DFT results

LAK predicts that FeB-type HfSi has a lattice constant a of 6.929 Å, a lattice constant b of 3.790 Å and a lattice constant c of 5.260 Å. In experiments on it, a = 6.889, b = 3.772, c = 5.223 Å (diffraction, on the paper's own axes).
r²SCAN+D3 gives Y2C electride (space group R-3m) a volume of 23 Å³/atom. Experimentally, it has a volume of 22.71 Å³/atom (diffraction).
r²SCAN+D3 gives 1T-ZrS2 (space group P-3m1, no. 164) an energy of formation of -1.8 eV/atom. When it is measured, the formation enthalpy is -135.3 kcal/mol (298 K).
optB88-vdW predicts that dhcp La (space group P63/mmc) has a lattice constant a of 3.727 Å and a lattice constant c of 11.924 Å. In the lab, La (P63/mmc) shows a = 3.77, c = 12.159 Å (hexagonal).
revPBE+D3 predicts that Heusler Ni2MnSn (space group Fm-3m) (remark: D3 may have made this false) has a volume of 13 Å³/atom. Experimentally, Ni2MnSn (Fm-3m) has a volume of 13.91 Å³/atom (diffraction).
AM05 predicts that half-Heusler HfCoSb has an isotropic shear modulus of 91.4 GPa, an isotropic Young's modulus of 230 GPa, an isotropic Poisson's ratio of 0.256, an elastic constant C11 of 304 GPa, an elastic constant C12 of 83.2 GPa and an elastic constant C13 of 83.2 GPa. When HfCoSb (F-43m) is measured, the Young's modulus is 192 GPa (sound velocities).
DD-RSH-CAM with spin-orbit coupling predicts that Ag2CrO4 (space group Pnma) (on the r2SCAN structure) has a theoretical band gap of 3.4 eV. When Ag2CrO4 (Pnma) is measured, the band gap is 1.74 eV (orthorhombic, powder, UV-vis diffuse reflectance).
PET-OMat (a learned potential that was trained on PBE), at its own relaxed structure and not DFT's gives cubic HgF2 an energy of formation of -1.4 eV/atom. Experiment gives it a formation enthalpy of -405 kJ/mol (298 K).
r²SCAN+rVV10 predicts that villiaumite (NaF) has a cohesive energy of 3.99 eV per atom. Experimentally, it has a cohesive energy of 3.92 eV per atom (NaCl structure).
BLYP gives vacancy-ordered double perovskite Rb2TeBr6 a lattice constant a of 11.464 Å. Measurements on Rb2TeBr6 (Fm-3m) find a = 10.774 Å (synchrotron powder X-ray diffraction).
B3LYP gives cubic PrB6 (space group Pm-3m, no. 221) an energy of formation of -0.5 eV/atom.
MS2 predicts that hexagonal ReB2 has a lattice constant a of 2.882 Å and a lattice constant c of 7.480 Å. As measured, it has a = 2.899, c = 7.475 Å (powder, 300 K, X-ray diffraction).